First-principles data

crystal	symmetry	functional	volume [Å³/atom]	measured
PuIr4B4	#86	DFT-r2SCAN	13	-
PbSiO4	Cmcm	r2SCAN+rVV10	13	-
Ni2RhZn2	Cmmm	DFT-r2SCAN	12	-
BaCuP	#194	r2SCAN+rVV10	23	-
V3B4	#71	DFT-r2SCAN	8	volume 8.52 Å³/atom (diffraction)
V2MoO8	#31	r2SCAN+rVV10	13	V2MoO8 (Cmm2): volume 13.18 Å³/atom (diffraction)
NaPbI3	#156	r2SCAN+rVV10	39	-
Bi2Mn12O25	I4/m	r2SCAN+U	11	-